Cs2SiF6 (space group Fm-3m) by DFT (PBEsol) → cell volume per atom 19.3 Å³ per atom [experiment: volume = 19.52 Å³/atom (diffraction)]
B2 NiAl (space group Pm-3m) by EAM (force field) → cell volume per atom 11.4 Å³ per atom [experiment: volume = 11.96 Å³/atom (diffraction)]
ruthenium hydride (RuH3) (space group R-3c), under an applied pressure of 12 GPa by DFT (PBE) → cell volume per atom 5.2 Å³ per atom
As4SeS (space group Pc), at 2 GPa by rev-vdW-DF2 → cell volume per atom 20.9 Å³ per atom
tantalum titanium nitride (TaTiN2) (space group P4/mmm), +0.8% biaxial strain parallel to (001) by CHGNet 0.3.0 (machine-learned potential) → cell volume per atom 10.3 Å³ per atom
cadmium tin copper oxide (CdSn2CuO4) (space group P4mm), under an applied pressure of 2 GPa by optB88-vdW → cell volume per atom 15.7 Å³ per atom
hafnium niobium selenide (HfNb3Se8) (space group Cmmm) by DFT (PBE) → cell volume per atom 24.5 Å³ per atom
NbTaSi2 (space group Pmmm) by PET-OMat-S (machine-learned potential) → cell volume per atom 15.9 Å³ per atom
intermetallic WMo7 (space group P2/m), +1.2% biaxial strain parallel to (100) by PET-MAD-S 1.6 (machine-learned potential) → cell volume per atom 16.1 Å³ per atom
GeSiCSn (space group Pmm2) by PET-OMat-S (machine-learned potential) → cell volume per atom 18.8 Å³ per atom
InBN2 (space group P-6m2) by rev-vdW-DF2 → cell volume per atom 15.2 Å³ per atom
titanium iridium niobium oxide (TiIr2NbO8) (space group Cmmm), under an applied pressure of 4 GPa by DFT (PBE) → cell volume per atom 11.0 Å³ per atom
indium gallium phosphide (In3GaP4) (space group R3m) by PET-OMat-S (machine-learned potential) → cell volume per atom 25.0 Å³ per atom
hexagonal BN, +3% uniaxial strain parallel to [1-100] by rev-vdW-DF2 → cell volume per atom 9.2 Å³ per atom [experiment: unstrained BN (P63/mmc): volume = 9.04 Å³/atom (diffraction)]
tungsten rhenium oxide (W2ReO9) (space group P-3m1), +0.8% biaxial strain parallel to (0001) by PET-MAD-S 1.6 (machine-learned potential) → cell volume per atom 13.6 Å³ per atom
intermetallic WNb (space group Pm-3m), under an applied pressure of 4 GPa by LAK → cell volume per atom 17.3 Å³ per atom